hexagonal Ba$_3$NiCu$_2$ (space group #194) by r2SCAN => net magnetic moment μ 0.00 μ_B/atom
rhombohedral CuAlGe (space group #166) by r2SCAN => G-modulus 30 GPa, Young's modulus of elasticity 82 GPa
InP (dopant: Mg, doping density: 10^17.8/cm³, growth: 950 °C at anion share 0.7) by our DFT code (r2SCAN) => log10 hole carrier concentration (cm-3) 17.74, acceptor energy level 0.0331 eV, log10 of the number of compensating elementary charges per cm³ 13.49, supersaturation expressed as a chemical potential difference -0.758 eV
monoclinic CuSe$_2$Cl (space group #14) by HSE06 => theoretical band gap E$_g$ 1.54 eV [measured: band gap 1.45 eV]
cubic LuTaOs$_2$ (space group #225), (331) surface by r2SCAN => surface energy γ 2.75 J/m^2
monoclinic La$_3$GdO$_6$ (space group #6), O interstitial (O$_\text{i}$) by r2SCAN => E$_{bind}$ (single O interstitial) 0.06 eV, V(host + one O atom) − V(host) 16.5 Å^3, change in total magnetic moment of the cell on adding one O atom 0.00 μB
trigonal lithium cesium tungstate (space group #159) by r2SCAN => volume per atom 19.5 Å^3/atom
GaAs (dopant: Mg, doping density: 10^18.3/cm³, growth: 800 °C at anion share 0.9) by HSE (33% exact exchange) defect and phase energies in mass action => solid solubility as log10(atoms/cm³) 18.84, supersaturation expressed as a chemical potential difference -0.232 eV
zinc-blende carborundum, (110) surface by r2SCAN+rVV10 => semilocal ionization energy 6.24 eV, EA (semi-local DFT) 4.56 eV [measured: SiC (3C, F-43m): electron affinity 3.8 eV; SiC (cubic, F-43m): ionisation energy 7 eV (photoemission threshold)]
LuPt (space group Pm-3m) by PBE => theoretical band gap E$_g$ 0.00 eV
Pt17Ag4Ge3 (space group P-1) by r2SCAN => enthalpy of formation -0.16 eV/atom
orthorhombic SrOsO$_5$ (space group #19) by r2SCAN+rVV10 => mass per unit volume 6.50 g/cm3, E$_{hull}$ (compound itself excluded from the hull) -5 meV/atom, cohesive energy E$_c$ 5.30 eV/atom
cubic Th$_3$Pa (space group #221), (110) surface by PBE => E$_{vac}$ − E$_F$ 3.16 eV
F|Ge2|Br at +1.5% strain with 12.5×10¹² electrons per cm² by r2SCAN => electric-field-induced band gap shift -13 meV
tetragonal NdRhSi$_3$ (space group #107), H in an interstitial position (H$_\text{i}$) by r2SCAN (remark: 4f moments left out) => E$_{bind}$ (single H interstitial) -0.60 eV, V(host + one H atom) − V(host) 4.4 Å^3, change in total magnetic moment of the cell on adding one H atom 0.00 μB
ZnTe (dopant: Li, doping density: 10^18.3/cm³, growth: 1000 °C at anion share 0.95) by VASP (PBEsol) => log10 hole carrier concentration (cm-3) 19.45, acceptor energy level 0.0447 eV, supersaturation expressed as a chemical potential difference -0.834 eV
LuRh2B2C (space group I4/mmm), interstitial H by r2SCAN => E$_{bind}$ (single H interstitial) -0.45 eV, V(host + one H atom) − V(host) 2.3 Å^3, change in total magnetic moment of the cell on adding one H atom 0.00 μB
orthorhombic YScAl$_2$O$_6$ (space group #26) by r2SCAN => net magnetic moment μ 0.00 μ_B/atom
CoSi$_2$/Si (type A, doping 3 × 10²⁰ cm⁻³) by PBE => ideal work of separation 2.58 J/m^2
Ag(111), 25 °C, 1 Pa by our DFT code (PBE) => min. ΔE$_{ex}$ with the 2nd layer 0.00 eV, forward barrier of the O + H step 0.83 eV, energy barrier for the OH + H reaction 0.84 eV
H in Cu with 200 ppm Y at 300 °C by PBE with harmonic solubility and trapping => log₁₀[K$_S$,app/(mol m⁻³ Pa^−½)] -4.45
Si: silicon with 1 N and 2 O added, and 2 Si removed, in charge state −1, structure e820ad by our DFT code (PBEsol) => E − E$_{start}$ 0.74 eV
Sn center in Al$_{24}$Ga$_{24}$N$_{48}$ at −2% lattice strain by VASP (PBEsol, Makov-Payne) => depth of the (+/−) level -0.159 eV, defect correlation energy U 0.403 eV
Mn4Cu3As4 (space group I-42m) by r2SCAN => E$_{hull}$ (compound itself excluded from the hull) 27 meV/atom, density of states at the Fermi energy 0.17 per eV per atom